According to r²SCAN, ordered MgSn0.5Ge0.5O3 (space group R3) has a computed VBM–CBM gap of 3.4 eV.
According to LAK, an atomically thin sheet of PbS (lead sulfide) has a computed VBM–CBM gap of 2.3 eV.
At the r²SCAN level, Pt3Ni3Ge2Si (space group Pm) ((001) biaxial strain, ε = -1.5%) shows a computed VBM–CBM gap of 0.0 eV.
According to GW (G₀W₀@PBE), B2CSe (space group P3m1) has a computed VBM–CBM gap of 1.4 eV.
At the GGA-PBEsol level, CrSi (chromium monosilicide) (space group P6_3/mmc) (AFM, alternating (0001) planes) shows a computed VBM–CBM gap of 0.0 eV. In the lab, CrSi (P213) shows a band gap of 0 eV (metallic, no gap).
According to GGA-PBEsol, ordered In0.8Al0.2P (space group R3m) has a computed VBM–CBM gap of 0.9 eV. As measured, In0.8Al0.2P (P63mc) has a band gap of 1.8 eV (nanostructure, 300 K, broad cathodoluminescence peak assigned to the shell).
At the GGA-PBEsol level, ordered MgS0.5Te0.5 (space group P3m1) ((11-20) biaxial strain, ε = +2%) shows a computed VBM–CBM gap of 1.2 eV.
At the GGA-PBE level, ScLu2AlO6 (space group R3) shows a computed VBM–CBM gap of 4.7 eV.